ZrAg<sub>2</sub> (I4/mmm, #139) by optB88-vdW (remark: without LO-TO splitting) → highest Γ-point phonon frequency 178 cm-1
ordered Cd<sub>0.25</sub>Hg<sub>0.25</sub>Zn<sub>0.5</sub>S (P-42m, #111) by PET-OMAD-S (machine-learned potential) (remark: without LO-TO splitting) → highest Γ-point phonon frequency 302 cm-1
CaCuO2 (P4/mmm), +2% uniaxial strain along [100] by SevenNet-0 (machine-learned potential) (remark: without LO-TO splitting) → highest Γ-point phonon frequency 571 cm-1; vs measured: CaCuO2 (infinite-layer, P4/mmm): highest zone-centre phonon 573 cm⁻¹ (film, 300 K, infrared reflectivity)
NaCaLaBr<sub>6</sub> (P3, #143), using the NaSrLaBr<sub>6</sub> cell parameters by DFT-r2SCAN (remark: without LO-TO splitting) → highest Γ-point phonon frequency 142 cm-1
SnPtS<sub>2</sub>TeSe (C2/m, #12) by rVV10 (remark: without LO-TO splitting) → highest Γ-point phonon frequency 281 cm-1
BeZnHgTe<sub>3</sub> (Cc, #9) by DFT-HSE06 (remark: without LO-TO splitting) → highest Γ-point phonon frequency 449 cm-1
LiZrNO (P-6m2, #187) by DFT (LDA) (remark: without LO-TO splitting) → highest Γ-point phonon frequency 591 cm-1
Ta<sub>2</sub>Mn<sub>2</sub>Ir<sub>3</sub>Rh (Fmmm, #69) by MACE-MPA-0 (machine-learned potential) (remark: without LO-TO splitting) → highest Γ-point phonon frequency 230 cm-1
LaCuSb (P63/mmc) by MACE-MPA-0 (machine-learned potential) (remark: without LO-TO splitting) → highest Γ-point phonon frequency 188 cm-1
LaLuY<sub>2</sub>O<sub>6</sub> (Pm, #6), +1% uniaxial deformation along [100], cell otherwise fixed by DFT-PBEsol (remark: without LO-TO splitting) → highest Γ-point phonon frequency 572 cm-1
Cd4HgSeTe4 (I-4m2) by SOGGA (remark: without LO-TO splitting) → highest Γ-point phonon frequency 170 cm-1
SrMg<sub>2</sub>P<sub>2</sub> (P-3m1, #164), [0001] axis strained uniaxially by +2.4% by DFT-r2SCAN (remark: without LO-TO splitting) → highest Γ-point phonon frequency 314 cm-1
Ag<sub>2</sub>ZnPbSe<sub>4</sub> (I-42m, #121), at p = 3 GPa by PET-OMat-S (machine-learned potential) (remark: without LO-TO splitting) → highest Γ-point phonon frequency 215 cm-1
HfTaPt<sub>4</sub> (Pmmm, #47) by PET-OMat-S (machine-learned potential) (remark: without LO-TO splitting) → highest Γ-point phonon frequency 169 cm-1
Rb<sub>3</sub>CuI<sub>2</sub> (Immm, #71) by DFT-HSE06 (remark: without LO-TO splitting) → highest Γ-point phonon frequency 74 cm-1
LiRuF<sub>6</sub> (P312, #149), +2.4% (0001) biaxial strain by SevenNet-l3i5+D3(BJ) (machine-learned potential) (remark: without LO-TO splitting) → highest Γ-point phonon frequency 616 cm-1